First-principles data

- body-centered cubic molybdenum, -2.25% biaxial strain in the (111) plane: r2SCAN volume 15 A^3/atom [experiment: unstrained Mo (Im-3m): volume = 15.59 Å³/atom (diffraction)]
- scandium ruthenium selenide (Sc6RuSe2) (P-62m): MACE-MPA-0 (machine-learned potential) volume 20 A^3/atom
- Y-Zn compound Y2Zn17 (R-3m): PBEsol volume 15 A^3/atom [experiment: volume = 16.07 Å³/atom (diffraction)]
- Ti-Cu-Al compound TiCu2Al (P4/mmm): HSE06 volume 14 A^3/atom [experiment: TiCu2Al (Fm-3m): volume = 13.66 Å³/atom (diffraction)]
- Ga4Al3N3As4 (Imm2): PET-OMat-S (machine-learned potential) volume 18 A^3/atom
- Y-Ni-Al compound YNiAl3 (Pnma), +0.75% uniaxial strain along [010]: PET-OMAD-S (machine-learned potential) volume 17 A^3/atom
- LiZr2Mo (P4/mmm): r2SCAN volume 20 A^3/atom
- yttrium iron carbide (Y2FeC) (Immm), spins ferromagnetic: AM05 volume 20 A^3/atom